DFT results

compound	symmetry	theory	result	experiment
copper chromium sulfide (CuCrS2)	P3m1	r2SCAN	calculated band gap 0.68 eV	CuCrS2 (R3m): band gap 0.83 eV (nanostructure, UV-vis-NIR absorption)
V12NiGe3	Pmmm	r2SCAN	electrons per atom (filled shells, Ge 4p) 3.3; band centre from the Fermi level (filled shells, Ge 4p) -3.75 eV	-
barium tin tantalum oxide (Ba2SnTaO6)	I4/m	r2SCAN	plasma frequency 2.81 eV; rms Fermi velocity 4.65 ×10⁵ m/s; resistivity times mean free path 29.5 ×10⁻¹⁶ Ω m²; lowest plasma frequency 2.79 eV; highest plasma frequency 2.85 eV; resistivity times mean free path along best axis 28.1 ×10⁻¹⁶ Ω m²	-
titanium iridium selenide (Ti3IrSe6)	R-3	r2SCAN	states at the Fermi level 0.56 per eV per atom	-
Cs2CaCdCl6	Fm-3m	r2SCAN+rVV10	mean Bader charge (Cs) 0.88 e; mean Bader charge (Ca) 1.58 e; mean Bader charge (Cd) 1.25 e; mean Bader charge (Cl) -0.77 e	-
intermetallic AgAu2	I4_1/amd	r2SCAN	wavelength (dip in reflectance) 450 nm; reflectance (dip in reflectance) 38 %	-
calcium rhodium gallium germanide (CaRh3GaGe)	P-6m2	r2SCAN	resistivity times mean free path along worst axis 31.1 ×10⁻¹⁶ Ω m²	-
barium yttrium iron oxide (BaYFeO4)	Pnma	HSE06	sizes of the largest moments within atomic spheres (Fe) 3.95 μB; sizes of the largest moments within atomic spheres (O) 0.12 μB	-
C12H6F4	P-1	r2SCAN+rVV10	energy of formation -0.20 eV/atom	-
Sr2RhCu3As4	P-4m2	r2SCAN	volume 18.7 Å³/atom	-
strontium aluminum germanide (SrAlGe)	P6_3/mmc	r2SCAN	absorption of a small sphere in water (400 to 700 nm) 13 μm²/μm³; absorption of a small sphere in water (700 to 1350 nm) 7.7 μm²/μm³	-
cesium yttrium vanadium chloride (CsYVCl6)	P312	r2SCAN+U+rVV10	electron density of states mass 6.4 m_e; effective density of conduction states at 300 K 4.1e+20 per cm³; distance to the next conduction band of its spin 0.02 eV; distance to the conduction bottom of the other spin 0.00 eV; hole density of states mass 19 m_e; effective density of valence states at 300 K 2e+21 per cm³	-